Simulation summary

compound & space group & case & method & remark & V/N [Å³/atom] & experimental value \\
\hline
Pt3SSe5 & P31m, #157 & - & rev-vdW-DF2 & - & 20.3 & - \\
CsCl-type tin(II) telluride & - & at 8 GPa & WC & - & 24.6 & SnTe (Fm-3m) at ambient pressure: volume = 31.45 Å³/atom (diffraction) \\
TiRhCo2 & P4/mmm, #123 & - & DFT (r2SCAN) & doubtful: a missing or small moment may come from starting with too little spin, or none & 12.1 & - \\
Cu3Ga & Fm-3m & - & DFT (r2SCAN) & - & 12.2 & - \\
BiH3 & Ama2 & - & vdW-DF3-opt2 & - & 18.1 & - \\
CaTaO2 & C2/m, #12 & - & vdW-DF-C09 & - & 11.6 & - \\
Al8Pb & I4/mmm & - & DFT (LDA) & - & 17.4 & - \\
HfGe7N8O4 & Imm2, #44 & - & hybrid DFT (HSE06) & - & 13.5 & - \\